compound & symmetry & case & method & remark & result & measured \\
\hline
cubic Fe₄As & Pm3̄m & - & r²SCAN & - & volume 16.6 Å³/atom & - \\
trigonal TiO₂ & P3₂21 & (0001) plane strained biaxially by +1.6% & GFN1-xTB (tight binding) & doubtful & hole mass (harmonic mean over directions) 2.429 m_e & unstrained TiO2 (anatase, I41/amd): hole mass = 0.8 m_e \\
Zn2SSe & P3m1 & +3% biaxial strain in the (0001) plane & PBEsol & - & hole mass (harmonic mean over directions) 0.308 m_e; energy relative to the unstrained cell 15.19 meV/atom; mean in-plane stress, positive in tension 3.890 GPa & - \\
IrTe2 & Pa-3 & +3% uniaxial strain along [111] & PBE & - & lattice constant a 6.568 Å; density 10.50 g/cm³; mean distance to the nearest neighbour 2.692 Å; shortest distance from Ir to its first shell of neighbours 2.679 Å; longest distance from Ir to its first shell of neighbours 2.744 Å; mean transverse strain -0.890 % & unstrained IrTe2 (P-3m1): density = 10.3 g/cm³ (X-ray density); unstrained IrTe2 (Pa-3): a = 6.432 Å (powder) \\
monoclinic Hf₂N₂O & Cc & - & MACE-MPA-0 (machine-learned potential) & - & energy of formation -2.28 eV/atom & - \\
WC-type TaC & - & - & PBE & - & volume 11.6 Å³/atom & TaC (Fm-3m): volume = 11.04 Å³/atom (diffraction) \\
HfZr2TiSi4 & Pm & +2.4% biaxial strain in the (100) plane & MACE-MPA-0 (machine-learned potential) & - & energy relative to the unstrained cell 19.11 meV/atom; mean in-plane stress, positive in tension 7.080 GPa & - \\
orthorhombic BaZn₂ & Imma & - & PBEsol & - & density of states within about 0.2 eV of the Fermi level 0.677 states/eV per atom & - \\
WTaS4 & P-3m1 & - & PBE+D3(BJ) & - & density 7.540 g/cm³; mean distance to the nearest neighbour 2.437 Å; lattice constant a 3.228 Å; lattice constant c 24.07 Å; mean distance from the Ta site to its 6 nearest neighbours 2.452 Å & - \\
tetragonal CaTiO₃ & P4mm & - & SCAN & - & computed band gap 2.53 eV & CaTiO3 (perovskite): band gap = 3.5 eV (approximate value) \\
rhombohedral AlTaSi₂ & R3m & under 8 GPa & PBE & - & lattice constant a 3.612 Å; lattice constant c 17.23 Å; density 6.758 g/cm³; mean distance to the nearest neighbour 2.486 Å; mean distance from the Al site to its 6 nearest neighbours 2.520 Å & - \\
Co2Cu3Al5 & P4/mmm & - & SevenNet-l3i5 (machine-learned potential) & - & bulk modulus 138 GPa & - \\
Sn2BiTaO6 & P4/mmm & - & PBEsol & - & volume 14.8 Å³/atom & - \\
hexagonal close-packed W & - & - & AM05 & - & computed band gap 0.00 eV & W (phase not stated): band gap = 0 eV (a metal, no gap) \\
trigonal Zn₃S₂Se & P3m1 & (0001) plane strained biaxially by -3% & PBE+D3(BJ) & - & energy relative to the unstrained cell 15.69 meV/atom; mean in-plane stress, positive in tension -4.209 GPa & - \\
monoclinic SnPbO₂ & Cm & - & rev-vdW-DF2 & - & computed band gap 1.37 eV & - \\
ideal beta-cristobalite SiO₂ & - & - & PBE & - & lowest optical phonon at the zone centre (negative if imaginary) -86.10 cm⁻¹; mean electronic relative permittivity 2.075; long-wavelength refractive index (mean over directions) 1.441; birefringence (extraordinary less ordinary index) 0.000 & refractive index = 1.479 (high cristobalite (cubic), at 589 nm); SiO2 (amorphous): electronic permittivity = 2.25; SiO2 (quartz, P3121): size of the birefringence = 0.009 (approximate value) \\
VS2 & - & sheet & PET-OMAD-S (machine-learned potential) & without LO-TO splitting & top optical phonon 442 cm-1 & - \\
trigonal CdZn₂S₃ & P3m1 & - & PBE & - & lattice constant a 3.949 Å; lattice constant c 19.57 Å; density 4.265 g/cm³; mean distance to the nearest neighbour 2.385 Å; shortest distance from Cd to its first shell of neighbours 2.510 Å; longest distance from Cd to its first shell of neighbours 2.552 Å & - \\
monoclinic W₂MoCrN₄ & Cm & - & PBE & doubtful & shortest distance from Cr to its first shell of neighbours 2.074 Å; longest distance from Cr to its first shell of neighbours 2.188 Å & - \\
tetragonal ordered Zr₀.₅Hf₀.₅C & P4/mmm & - & PET-OMat-S (machine-learned potential) & - & elastic constant C44 148.6 GPa; Poisson's ratio (Hill average) 0.215; longitudinal speed of sound in a polycrystal 6.822 km/s; transverse speed of sound in a polycrystal 4.111 km/s; elastic Debye temperature 578.7 K & - \\
trigonal ordered SnS₀.₇₅Se₀.₂₅Te & P3m1 & +5.4% [112̄0]/[11̄00] shear strain & PBE+D3(BJ) & doubtful: the average over energy may be far from the value at the Fermi level itself, and can even change the other way & density of states within about 0.4 eV of the Fermi level 0.401 states/eV per atom & - \\
orthorhombic Ba₂LaCu₃O₇ & Pmmm & (001) plane strained biaxially by +1% & WC & - & density of states within about 0.4 eV of the Fermi level 0.514 states/eV per atom & - \\
monoclinic Zn₃Bi₂S₂Cl₈ & C2/m & - & r2SCAN+rVV10 & - & mean electron mass 0.76 m_e & - \\
monoclinic HfWGe₂Si₂ & C2 & - & r²SCAN & - & density 9.961 g/cm³; mean distance to the nearest neighbour 2.559 Å; lattice constant a 4.869 Å; lattice constant b 8.906 Å; lattice constant c 4.963 Å; β of the conventional cell 119.2 ° & - \\
SnCuO₂ & - & freestanding sheet, uniaxially strained in-plane by +4.5%, normal to a shortest lattice vector & PBEsol & doubtful & density of states within about 0.2 eV of the Fermi level 0.326 states/eV per atom & - \\
rhombohedral ordered Si₀.₅Ge₀.₅ & R3̄m & (101̄0) plane strained biaxially by +1% & PBE & doubtful: the gap is so narrow that the bands may be inverted & mean electron mass 0.04 m_e & - \\
PdAuSn8 & C222 & -1.5% biaxial strain in the (100) plane & r²SCAN & doubtful & density of states within about 0.2 eV of the Fermi level 0.385 states/eV per atom; energy relative to the unstrained cell 3.166 meV/atom & - \\
beta-Sn₃N₄ & - & [0001] axis strained uniaxially by +1.5% & PBE & - & lattice constant a 8.902 Å; lattice constant c 3.524 Å; density 5.659 g/cm³; mean distance to the nearest neighbour 2.056 Å; shortest distance from Sn to its first shell of neighbours 2.047 Å; longest distance from Sn to its first shell of neighbours 2.078 Å & unstrained Sn3N4 (γ, spinel, Fd-3m): density = 7.42 g/cm³ \\
NiH2O2 & - & sheet & r²SCAN & - & net moment 0.40 μB/atom & - \\
hexagonal AgAl & P6̄m2 & - & PBEsol & - & volume 16.2 Å³/atom & AgAl (R-3m): volume = 17.18 Å³/atom (diffraction) \\
hexagonal Pd₂Si & P6₃/mmc & under 6 GPa & r²SCAN & - & volume 13.7 Å³/atom & Pd2Si (P-62m) at ambient pressure: volume = 13.94 Å³/atom (diffraction) \\